brownmillerite-type Sr2In2O5, uniaxially strained by -0.8% along [100] | GGA-PBEsol (remark: without LO-TO splitting) | top optical phonon 659 cm-1
TiSn3S6Te2 [P3m1], -3% uniaxial strain along [11-20] | rVV10 (remark: without LO-TO splitting) | top optical phonon 330 cm-1
Mo4GaGeC2 [P-6m2] | PET-OMat-S (machine-learned potential) (remark: without LO-TO splitting) | top optical phonon 571 cm-1
TaCo3Zn2 [P4/mmm] | HSE (remark: doubtful: the cell isn't fully relaxed; without LO-TO splitting) | top optical phonon 269 cm-1
SrCu2S2 [I4/mmm] | optPBE-vdW (remark: without LO-TO splitting) | top optical phonon 286 cm-1
Ti6HfV2In3 [Cmmm] | HSE (remark: without LO-TO splitting) | top optical phonon 273 cm-1
CdI2-type SiS2 [P-3m1] | r²SCAN+D3(BJ) (remark: without LO-TO splitting) | top optical phonon 579 cm-1; vs experiment: SiS2 (bulk chain structure of edge-sharing tetrahedra, Ibam): highest zone-centre phonon 630 cm⁻¹ (Raman)
Li5CuO4 [C2/m], ε_biax = -0.5% in the (100) plane | MACE-MPA-0 (machine-learned potential) (remark: without LO-TO splitting) | top optical phonon 586 cm-1